Calculated properties

Task: estimate the GW (G0W0@PBE) result for tetragonal Na2ClF (space group P4/mmm, tetragonal).
Answer: calculated band gap 8.73 eV

Task: estimate the PBEsol result for monoclinic ZrHf2GeSi2N8 (space group C2, monoclinic).
Answer: shortest distance from Si to its first shell of neighbours 1.709 Å and longest distance from Si to its first shell of neighbours 1.773 Å

Task: estimate the PBEsol result for rhombohedral zinc tin nitride ZnSnN2 (space group R3m, rhombohedral).
Answer: lowest optical phonon at the zone centre (negative if imaginary) 91.84 cm⁻¹

Q: What does rSCAN give for B3 ZnO?
A: The volume is 11.8 Å³/atom.
As measured, ZnO (P63mc) has a volume of 11.80 Å³/atom (diffraction).

Q: What does r²SCAN+D3(BJ) give for InGaSe2 (space group R3m)?
A: The hole mass (harmonic mean over directions) is 0.254 m_e.

Task: estimate the PBEsol result for orthorhombic Pb2MgS2Se (space group Imm2, orthorhombic) (-1.5% equibiaxial strain in (001)).
Answer: calculated smallest direct gap 0.779 eV

Q: What does optB88-vdW give for GeSb2SeTe3 (space group R3m) (-2.25% uniaxial strain along [11-20])?
A: The volume is 31.3 Å³/atom.

Task: estimate the r²SCAN+D4 result for monoclinic Al6Se5S (space group Cm, monoclinic).
Answer: hole mass (harmonic mean over directions) 0.485 m_e

Q: What does PET-MAD-S 1.6 (machine-learned potential) give for tetragonal barium lead hafnium oxide Ba2PbHf3O9 (space group P4/mmm, tetragonal) (at a pressure of 5 GPa)?
A: The volume is 14.0 Å³/atom.

Task: estimate the PBE result for HfWO5 (space group Pmn21) (-2% biaxial strain in the (010) plane).
Answer: electron effective mass 0.88 m_e

Task: estimate the MACE-MPA-0 (machine-learned potential) result for triclinic Ti2SiGeN4O2 (space group P1, triclinic) (+1% (001) biaxial strain, out-of-plane dimension fixed).
Answer: energy relative to the unstrained cell 1.730 meV/atom and mean in-plane stress, positive in tension 1.840 GPa

Task: estimate the PBEsol result for trigonal Co3Cu intermetallic (space group P-3m1, trigonal) (+1.5% (11-20) biaxial strain, out-of-plane dimension fixed).
Answer: mean distance to the nearest neighbour 2.439 Å, shortest distance from Co to its first shell of neighbours 2.425 Å and longest distance from Co to its first shell of neighbours 2.567 Å

Task: estimate the PBE result for trigonal silver aluminum telluride AgAlTe2 (space group P-3m1, trigonal).
Answer: volume 25.4 Å³/atom
In experiments on AgAlTe2 (I-42d), the volume is 29.31 Å³/atom (diffraction).

Q: What does PBE0@PBE give for an isolated sheet of CdBrI?
A: The calculated smallest direct gap is 4.323 eV.

Q: What does PBEsol+D3 give for rock-salt AgBr (space group Fm-3m) (at 1 GPa)?
A: The calculated smallest direct gap is 3.029 eV.
When AgBr (phase not stated) at ambient pressure is measured, the smallest direct gap is 4.44 eV (4.2 K, exciton peak plus binding energy, optical absorption).

Task: estimate the PBE result for an isolated sheet of Ti2S2Se.
Answer: lattice constant a 3.714 Å, mean distance to the nearest neighbour 2.355 Å and height between the outermost atoms 6.662 Å